According to HSE06+D3, C₄H₆N₂S₂Sn (Pmmn) (under 3 GPa pressure) has a lattice constant a of 7.315 Å, a lattice constant b of 9.086 Å, a lattice constant c of 5.411 Å, a density of 2.447 g/cm³, a mean distance to the nearest neighbour of 1.242 Å and a shortest distance from S to its first shell of neighbours of 1.590 Å. Measurements on C4H6N2S2Sn (Pmmn) find a = 7.769, b = 9.654, c = 5.569 Å (174 K, diffraction, on the paper's own axes). According to DFT (PBEsol), MgCd₂Zn₂O₅ (P1) (remark: doubtful: it relaxed to a cell whose proportions differ from the given one's by over 8%) has a bulk modulus of 119 GPa. According to DFT-LDA, Sn2SeTe (Pmn21) has a hole mass (harmonic mean over directions) of 0.206 m_e. According to DFT (PBEsol), Fe₄Co₃Mn (Pmmm) (lattice fixed to that of Fe₄Pt₃Mn) has a magnetic moment of 2.41 μB per atom. At the DFT (PBEsol) level, ZrAgZn (P6̄2m) shows a lowest optical phonon at the zone centre (negative if imaginary) of 72.42 cm⁻¹. At the vdW-DF-cx level, TeAsBr (P2₁/m) shows a lowest optical phonon at the zone centre (negative if imaginary) of 59.85 cm⁻¹. At the rev-vdW-DF2 level, beta-PbO (under 2 GPa pressure) shows a hole mass (harmonic mean over directions) of 1.805 m_e. According to r2SCAN meta-GGA, SrCaF4 (P4/mmm) (-3% biaxial strain in the (001) plane) has a hole mass (harmonic mean over directions) of 2.203 m_e, an energy relative to the unstrained cell of 13.91 meV/atom and a mean in-plane stress, positive in tension of -5.199 GPa. At the HSE06 hybrid DFT level, ZrMn4In (F-43m) (spins parallel) shows a theoretical band gap of 0.00 eV. According to PBEsol+DMFT, FeRuGa (Amm2) has a largest lasting moment of a d shell in the paramagnet of 2.025 μB and a largest instantaneous moment of a d shell of 2.460 μB. At the r2SCAN meta-GGA level, OsAsSe (P2₁/c) shows a theoretical band gap of 1.04 eV. According to PET-OMAD-S (machine-learned potential), Y₇Ir₂Te₂ (Imm2) ((010)-plane biaxial strain: +0.5%) has a volume of 26.1 Å³ per atom. At the HSE06 hybrid DFT level, Pd₆SbTe₂ (I4mm) ((001)-plane biaxial strain: -1%) shows a density of states within about 0.2 eV of the Fermi level of 0.351 states/eV per atom, an energy relative to the unstrained cell of 1.504 meV/atom and a mean in-plane stress, positive in tension of -1.193 GPa. At the MACE-MPA-0 (machine-learned potential) level, Lu₃In₅ (Cmmm) shows a bulk modulus of 52 GPa. According to MACE-MPA-0 (machine-learned potential), HfRh₄Ag₂Si (P4/mmm) has a volume of 15.3 Å³ per atom. At the DFT (PBEsol) level, CoNiZrSi₂ (F222) (lattice fixed to that of CoPdZrSi₂) shows a density of states within about 0.4 eV of the Fermi level of 0.714 states/eV per atom, a spin polarisation near the Fermi level of 0.09 % and a largest spin moment on one atom of 0.245 μB. According to DFT (PBEsol), Cd₂Hg₄S₃Se₃ (Cm) (-2.4% biaxial (100) strain at constant perpendicular cell length) has an energy relative to the unstrained cell of 12.63 meV/atom and a mean in-plane stress, positive in tension of -3.161 GPa. According to PET-MAD-S 1.6+D3(BJ) (machine-learned potential), Zn₄SeSTe₂ (Aem2) has a formation energy of -0.74 eV per atom. According to revM11, C₁₀H₆F₆N₂O₂ (P1̄) (under 4 GPa pressure) has a theoretical band gap of 8.91 eV. According to DFT (PBEsol), TaSi₄C₅ (P3m1) has a formation energy of -0.10 eV per atom. At the PET-OMAD-S (machine-learned potential) level, GeSi₁₃ (Cm) (ε_[010] = -0.8%, uniaxial) shows a volume of 20.1 Å³ per atom. According to r2SCAN meta-GGA, U₃ReO₁₂ (Im3̄m) has a volume of 16.8 Å³ per atom. According to r2SCAN meta-GGA, Pb3GeO8 (P2) (-4.5% biaxial strain in the (001) plane) (remark: doubtful) has an energy relative to the unstrained cell of 41.63 meV/atom. According to HSE06 hybrid DFT, CaSe₂ (C2/c) has a volume of 26.1 Å³ per atom. According to DFT-LDA, ZrRuFeAl (F4̄3m) has a magnetic moment of 0.12 μB per atom. According to HSE06 hybrid DFT, ZrPt₂In (P4₂/mmc) has a formation energy of -0.88 eV per atom. At the HSE12s level, C₁₆H₄Cl₄N₄ (P1̄) shows a theoretical smallest direct gap of 2.314 eV. According to MS-B86bl, DyPtPb (F4̄3m) (remark: not the ground state) has a density of states within about 0.2 eV of the Fermi level of 3.168 states/eV per atom, a mean Fermi velocity of 1.060 10⁵ m/s, a spin polarisation near the Fermi level of -69.34 % and a largest spin moment on one atom of 4.680 μB. At the r2SCAN meta-GGA level, Y₄AuAsSe₂ (P2/m) (ε_[010] = -0.8%, uniaxial) shows a density of states within about 0.2 eV of the Fermi level of 0.526 states/eV per atom, an energy relative to the unstrained cell of 0.467 meV/atom and a uniaxial stress, positive in tension of -0.719 GPa. According to DFT (PBEsol), InAg₆Al (P4/mmm) (remark: without LO-TO splitting) has a highest zone-center phonon of 214 cm⁻¹. According to TM, Y₃PdZn₂ (P4/mmm) (ε_[001] = +2.4%, uniaxial) has a theoretical band gap of 0.00 eV. According to WC, BaPd₂As₂ (C2/m) (under 3 GPa pressure) has an enthalpy relative to the I4/mmm structure of -14.94 meV/atom.